MoSiC2 (#156)
functional: PET-OMat-S (machine-learned potential)
average volume per atom: 11.6 A^3/atom

CdZnSeTe (#156)
functional: MACE-MPA-0 (machine-learned potential)
average volume per atom: 29.9 A^3/atom

Ga3N2P (#156)
functional: PBE
average volume per atom: 14.8 A^3/atom

Co4Ag (#5)
functional: PBEsol
average volume per atom: 11.8 A^3/atom

Ta5NbN3 (#8)
functional: r2SCAN
average volume per atom: 13.4 A^3/atom

α-Si3N4, at a pressure of 1.5 GPa
functional: PET-MAD-S 1.6 (machine-learned potential)
average volume per atom: 10.4 A^3/atom
experiment: Si3N4 (P31c) at ambient pressure: volume = 10.49 Å³/atom (diffraction)

Pb (#227), at a pressure of 1.5 GPa
functional: PBE+rVV10L
average volume per atom: 40.5 A^3/atom
experiment: Pb (Fm-3m) at ambient pressure: volume = 30.32 Å³/atom (diffraction)

Hf2Zr4C3N3 (C2/m), -1.2% biaxial strain in the (100) plane
functional: PET-OMAD-S (machine-learned potential)
average volume per atom: 11.9 A^3/atom

MnSnS3 (#146)
functional: MACE-MPA-0 (machine-learned potential)
average volume per atom: 22.0 A^3/atom

Ta2AsP (#44), +1.6% (100) biaxial strain
functional: MACE-MPA-0 (machine-learned potential)
average volume per atom: 16.8 A^3/atom

Nb7Co6 μ phase
functional: SevenNet-0 (machine-learned potential)
average volume per atom: 14.5 A^3/atom

Pb2HfSnO6 (#123)
functional: PBEsol
average volume per atom: 13.7 A^3/atom

CdMgTe2 (P3m1)
functional: PBE
average volume per atom: 35.4 A^3/atom

ScNbS4 (#187)
functional: PBE+D3(BJ)
average volume per atom: 19.3 A^3/atom

In2Ga3AlN6 (#6), +0.75% (001) biaxial strain
functional: PBE
average volume per atom: 13.1 A^3/atom

rock-salt GaN (#225)
functional: PBEsol
average volume per atom: 9.4 A^3/atom
experiment: GaN (P63mc): volume = 11.52 Å³/atom (diffraction)